Computed values

With r²SCAN, we obtain for orthorhombic BaCr3O4 (Cmmm) (remark: not the ground state) a formation enthalpy of -2.09 eV per atom.

Calculations on tetragonal Pb4SnSeTe4 (I4/mmm) with SevenNet-l3i5 (machine-learned potential) (remark: without LO-TO splitting) yield a highest Γ-point phonon frequency of 126 cm-1.

Calculations on Mo2Ga2C (P63/mmc) (+0.8% uniaxial strain along [0001]) with SevenNet-l3i5 (machine-learned potential) yield a cell volume per atom of 14.9 Å3/atom.

Experiment gives unstrained GeSe (Pnma) a volume of 22.91 Å³/atom (diffraction). With rev-vdW-DF2, we obtain for orthorhombic GeSe (+1.5% uniaxial strain along [010]) a cell volume per atom of 23.6 Å3/atom.

Calculations on orthorhombic Hf2TiSiO8 (Cmm2) with r²SCAN yield a cell volume per atom of 10.7 Å3/atom.

With GGA-PBEsol, we obtain for PtNi2CuRu4 (P4mm) an average DOS within approximately ±0.2 eV of the Fermi level of 1.244 states/eV per atom, a Voigt–Reuss–Hill shear modulus of 123.2 GPa, a VRH-averaged elastic modulus E of 322.4 GPa, a C11 of 427.7 GPa, a C12 of 210.0 GPa and a C13 of 231.5 GPa.

Calculations on monoclinic Rb2Na2Pb4SbAs3 (Cm) with HSE yield a smallest first-neighbour distance of lead of 2.801 Å and a longest Pb–neighbour distance in the first coordination sphere of 2.987 Å.

With GGA-PBEsol, we obtain for NaNiO2 (P2/c) a formation enthalpy of -1.20 eV per atom.

With HSE, we obtain for Pb2Si2CGe3 (Cmm2) (remark: doubtful: it includes the strain energy of another functional's geometry) a formation enthalpy of 0.51 eV per atom.

With GGA-PBEsol, we obtain for Mn2Pd2Ni3 (C2/m) a cell volume per atom of 12.5 Å3/atom.

With BEEF-vdW, we obtain for trigonal Nb5WC3N3 (P3m1) (-2.25% biaxial strain in the (10-10) plane) an average DOS within approximately ±0.4 eV of the Fermi level of 0.376 states/eV per atom.

With HSE06+D3, we obtain for CO2 (Pbcn) (at 3 GPa) a longest O–neighbour distance in the first coordination sphere of 1.160 Å.